First-principles data

| crystal | space group | functional | V/N [Å^3/atom] | experiment |
|---|---|---|---|---|
| CaMgSi (calcium magnesium silicide) | P4/nmm | r²SCAN | 23.3 | CaMgSi (Pnma): volume = 22.93 Å³/atom (296 K, diffraction) |
| LaPtSi$_3$ | I4mm | r²SCAN | 18.4 | - |
| KHo$_2$Al$_7$C$_7$ | P$\bar{6}$m2 | r²SCAN | 13.2 | - |
| Ba$_5$Te$_2$O$_{11}$ | C2/m | r²SCAN+rVV10 | 16.3 | - |
| LiMgCl3 | P-31m | r²SCAN+rVV10 | 22.3 | - |
| Ti$_3$Nb$_2$Ge$_3$ | I4/m | r²SCAN | 16.1 | - |
| NaZnAsO$_4$ (sodium zinc arsenate) | P6$_3$ | r²SCAN+rVV10 | 13.6 | - |
| TcPt$_3$B | P$\bar{3}$m1 | r²SCAN | 13.3 | - |
| ZnSb2O6 | P42/mnm | r²SCAN+rVV10 | 11.2 | volume = 11.19 Å³/atom (diffraction) |
| LaCuS$_2$ | P2$_1$/c | r²SCAN | 20.7 | volume = 20.70 Å³/atom (diffraction) |
| SrAlH$_4$Cl | P$\bar{1}$ | r²SCAN | 18.7 | - |
| TiGeSi | Cmcm | r²SCAN | 15.1 | - |
| Tl$_3$TaTeS$_3$ | R3m | r²SCAN+rVV10 | 30.4 | - |
| ThRuGe$_2$ | Cmcm | r²SCAN | 19.9 | - |
| BeZnPoTe | Pmn2$_1$ | r²SCAN+rVV10 | 26.4 | - |
| BOF (boron oxyfluoride) | Pca2$_1$ | r²SCAN+D4 | 9.2 | - |
| RaRh2 | Fd-3m | r²SCAN | 21.4 | - |
| ZnO | F-43m | r²SCAN+rVV10 | 11.7 | ZnO (P63mc): volume = 11.90 Å³/atom (298 K, diffraction) |
| RhB$_3$S$_3$ | Cm | r²SCAN | 12.2 | - |
| Hf$_2$O | P$\bar{3}$m1 | r²SCAN | 15.2 | - |
| KNaZnO2 | C2/c | r²SCAN | 14.9 | KNaZnO2 (P21/c): volume = 15.13 Å³/atom (diffraction) |
| LuNi2Si2 | I4/mmm | r²SCAN | 14.2 | - |
| TaMoS4 | Pmma | r²SCAN | 19.6 | - |
| Li$_2$Ni$_2$O$_3$ | Pmmm | r²SCAN | 9.2 | - |
| BaPt$_2$B$_2$C | I4/mmm | r²SCAN | 14.2 | - |
| BaPt$_2$As$_2$ | P4/mmm | r²SCAN | 22.0 | - |
| FeSbS | P2$_1$/c | PBEsol | 16.0 | volume = 16.59 Å³/atom (diffraction) |
| ThBrCl | P$\bar{3}$m1 | r²SCAN+rVV10 | 29.0 | - |
| HfZrBr$_4$Cl$_4$ | P2/c | r²SCAN+rVV10 | 29.7 | - |
| CuScSe$_2$ | P3m1 | r²SCAN | 20.9 | - |
| Cs2Ba6Pd | P-3m1 | r²SCAN+rVV10 | 65.2 | - |
| rock-salt ScN | Fm-3m | r²SCAN | 11.4 | volume = 11.39 Å³/atom (diffraction) |